Simulation summary

| Compound | Symmetry | Functional | ε_s | experimental value |
|---|---|---|---|---|
| Ca2AlTaO6 | P21/c | r2SCAN meta-GGA | 20.9 | Ca(Al0.5Ta0.5)O3 (alloy, perovskite, P21/c): static permittivity 20 (ceramic, microwave frequency) |
| B2BaCuO5 | C2, #5 | revPBE | 10.8 | static permittivity 7.3 (ceramic, microwave frequency) |
| indium(III) telluride | Imm2, #44 | r2SCAN meta-GGA | 12.4 | In2Te3 (α, F-43m): static permittivity 16 |
| lithium tetraborate | I4_1cd, #110 | revPBE+D3 | 10.4 | static permittivity 8.2 (single crystal, SAW substrate) |
| M-fergusonite samarium niobate | - | BLYP | 16.7 | static permittivity 17.3 (polycrystal, 95.6% dense, Hakki-Coleman microwave resonator) |
| CuSO4 | Pnma | GGA-PBEsol | 12.8 | static permittivity 10.3 (298 K, at 60 MHz) |
| scheelite-type NaIO4 | I41/a | r2SCAN meta-GGA | 8.0 | static permittivity 6.3 (scheelite structure, polycrystal, 298 K) |
| BaCoF4 | Cmc2_1, #36 | GGA-PBEsol | 13.8 | - |
| cubic aluminum phosphide | - | r2SCAN+rVV10 | 9.5 | static permittivity 9.8 (zincblende) |
| double perovskite barium magnesium tungstate | - | RPBE | 28.6 | static permittivity 20 (perovskite, ceramic, microwave frequency) |
| MgO5Te2 | Pbcn, #60 | GGA-PBE | 15.8 | static permittivity 10.5 (ceramic, at 5.3 GHz) |
| Mn4Nb2O9 | P-3c1 | HSE06 hybrid DFT | 18.6 | static permittivity 16 (ordered corundum-type, ceramic, at microwave frequencies) |